Task: estimate the LDA result for In<sub>2</sub>AsBi [#115] (remark: without LO-TO splitting).
Answer: highest phonon wavenumber at q = 0 (without LO–TO splitting) 154 cm-1

Q: What does GGA-PBEsol give for ZrNbCN [#160] ((0001)-plane biaxial strain: -1%)?
A: The cell volume per atom is 11.3 Å3/atom.

Task: estimate the PET-OMAD-S (machine-learned potential) result for ordered Mg<sub>0.25</sub>Cd<sub>0.25</sub>Zn<sub>0.5</sub>O [#6] (+2.4% strain applied along the [010] axis).
Answer: energy difference ΔE with respect to the unstrained lattice 2.067 meV/atom and axial stress under uniaxial loading (tensile positive) 2.126 GPa

Task: estimate the HSE06@PBE result for ordered K<sub>0.5</sub>Li<sub>0.5</sub>NbO<sub>3</sub> [#160] ((0001)-plane biaxial strain: -1.6%).
Answer: calculated smallest valence-to-conduction band gap at the same k-point 3.964 eV

Q: What does GGA-PBEsol give for PbGe<sub>3</sub> [#187] (at the lattice parameters of SnGe<sub>3</sub>) (remark: doubtful: differences from other cells or methods may come from unequal k-meshes, smearings or other settings)?
A: The lowest optical phonon frequency at Γ (imaginary shown as negative) is 17.94 cm-1.

Q: What does r²SCAN give for WTi<sub>3</sub>Si<sub>4</sub> [#6]?
A: The D(E) averaged from about 0.2 eV below to about 0.2 eV above E<sub>F</sub> is 0.536 states/eV per atom.

Q: What does GGA-PBEsol give for copper aluminum dioxide [#194] (at the lattice parameters of CuGaO<sub>2</sub>)?
A: The mean nearest-neighbor separation is 1.913 Å and the Al-site bond length averaged over the 6 nearest neighbours is 1.968 Å.

Q: What does optB86b-vdW give for Mo2Se3Te [P-3m1]?
A: The ΔE<sub>f</sub> is -0.56 eV/atom.

Task: estimate the GGA-PBE result for AuCu2AsSe3S [Cm].
Answer: D(E) averaged from about 0.2 eV below to about 0.2 eV above E<sub>F</sub> 0.541 states/eV per atom

Q: What does GGA-PBEsol give for a two-dimensional structure of ordered W<sub>0.5</sub>Mo<sub>0.5</sub>Se<sub>2</sub>?
A: The VBM depth below vacuum is 5.26 eV.

Q: What does GGA-PBE give for Al<sub>4</sub>N<sub>3</sub>As [#25] (remark: doubtful: the k-mesh, or the interpolation on it, may be too coarse)?
A: The D(E) averaged from about 0.2 eV below to about 0.2 eV above E<sub>F</sub> is 0.105 states/eV per atom.

Q: What does GGA-PBEsol give for Sr<sub>2</sub>BN<sub>2</sub>Cl [#166]?
A: The Hill shear modulus is 17.36 GPa, the polycrystalline Young's modulus (Hill) is 46.81 GPa, the C11 is 86.59 GPa, the C12 is 41.32 GPa and the C13 is 33.09 GPa.

Task: estimate the GGA-PBEsol result for TiSi<sub>3</sub>O<sub>8</sub> [#65] ((100)-plane biaxial strain: -0.8%).
Answer: lattice parameter a 6.048 Å, b 6.072 Å, unit-cell parameter c 5.475 Å, crystallographic density D<sub>x</sub> 4.296 g/cm³, mean nearest-neighbor separation 1.786 Å and shortest Ti–neighbor distance in the first coordination shell 1.902 Å

Q: What does r²SCAN give for Na<sub>3</sub>AlP<sub>2</sub> [#15] (-4.5% equibiaxial strain in (001), other strain components zero)?
A: The directional harmonic mean hole mass ⟨1/m<sub>h</sub>*⟩⁻¹ is 1.449 m₀ and the mean in-plane stress σ<sub>∥</sub> (positive = tensile) is -3.818 GPa.

Task: estimate the SevenNet-l3i5 (machine-learned potential) result for ordered CrW<sub>0.5</sub>Mo<sub>0.5</sub>N<sub>2</sub> [#156] ((0001)-plane biaxial strain: -1%).
Answer: energy difference ΔE with respect to the unstrained lattice 3.821 meV/atom and mean in-plane stress σ<sub>∥</sub> (positive = tensile) -6.718 GPa

Task: estimate the HSE06@PBE result for ordered Mg<sub>0.25</sub>Zn<sub>0.75</sub>O [#6] (under 2 GPa).
Answer: calculated band-gap energy 3.04 eV
Experiment gives Mg0.25Zn0.75O (alloy, wurtzite, P63mc) a band gap of 3.8 eV (film, 300 K, optical absorption).